First-principles data

| compound | space group | system | theory | remark | result | measured |
|---|---|---|---|---|---|---|
| InAl2As3 | P3m1 | - | GFN1-xTB (tight binding) | without LO-TO splitting | top zone-centre optical mode 351 cm^-1 | - |
| sellaite (MgF2) | - | - | PBE | without LO-TO splitting | top zone-centre optical mode 494 cm^-1 | highest zone-centre phonon = 515 cm⁻¹ (polarized Raman scattering at room temperature) |
| α-quartz SiO2 | P3_221 | +2% uniaxial strain along [1-100] | PBE | - | average transverse strain -0.178 % | - |
| InAuO | P4_222 | - | r2SCAN | - | density of electronic states g(E) within roughly 0.4 eV on either side of the Fermi level 0.212 states/eV per atom | - |
| LiNbO3 | Pna21 | -1.2% biaxial strain in the (001) plane | PBEsol | doubtful | mh* (harmonic average over directions) 3.106 m0 | - |
| PbTiO2Te | P4mm | - | PBEsol | - | calculated direct gap Eg,dir 0.721 eV | - |
| GaP | P-6m2 | - | PET-MAD-S 1.6 (machine-learned potential) | - | isotropic shear modulus μ (Hill approximation) 31.23 GPa; Young's modulus (Voigt–Reuss–Hill average) 83.81 GPa; energy relative to wurtzite 652.4 meV atom⁻¹; Voigt-Reuss-Hill Poisson ratio ν_VRH 0.342 | GaP (F-43m): shear modulus = 56.5 GPa, Young's modulus = 139 GPa (polycrystal, 298 K); GaP (zincblende, F-43m): Poisson's ratio = 0.307 |
| TaBGe2 | P3m1 | - | PBEsol | - | formation energy from the elements 0.28 eV atom⁻¹ | - |
| Ca2TiSnO6 | Pmm2 | - | PBE | - | density 4.354 g cm⁻³; avg. NN distance rNN 2.026 angstrom; unit-cell parameter a 3.952 angstrom; b-axis lattice constant 7.863 angstrom; cell length c 4.207 angstrom; ⟨d⟩ from the Ca site to its 12 NNs 2.859 angstrom | - |
| TaNbAsP | P3m1 | +3.6% shear strain between [11-20] and [0001] | PBE | - | avg. NN distance rNN 2.527 angstrom; smallest first-neighbour distance of arsenic 2.593 angstrom; distance from As to its farthest first-shell neighbor 2.684 angstrom | - |
| C54 TiSi2 | - | - | PET-MAD-S 1.6 (machine-learned potential) | - | average volume per atom 13.9 Å3/atom | volume = 14.14 Å³/atom (diffraction) |
| zircon-type CeVO4 | - | -1.6% biaxial strain in the (100) plane | PBE | - | cell length c 6.372 angstrom; density 4.931 g cm⁻³; avg. NN distance rNN 1.835 angstrom; smallest first-neighbour distance of cerium 2.352 angstrom; distance from Ce to its farthest first-shell neighbor 2.493 angstrom; lattice strain Δd/d0 of the (100) planes 0.860 % | unstrained CeVO4 (I41/amd): a = 7.399, c = 6.496 Å (300 K, powder XRD); unstrained CeVO4 (kusuite, tetragonal, I41/amd): density = 4.76 g/cm³ |
| YScGaN3 | Cm | - | PET-OMAD-S (machine-learned potential) | without LO-TO splitting | top zone-centre optical mode 656 cm^-1 | - |
| CuZnH2 | P4/mmm | - | PET-OMAD-S (machine-learned potential) | - | formation energy from the elements 0.46 eV atom⁻¹ | - |
| CaPbNb2O6 | P4/mmm | - | SevenNet-l3i5 (machine-learned potential) | - | formation energy from the elements -2.30 eV atom⁻¹ | - |
| WMoSe4 | Pmmn | -4.5% uniaxial strain along [001], other dimensions held | GFN1-xTB (tight binding) | without LO-TO splitting | top zone-centre optical mode 314 cm^-1 | - |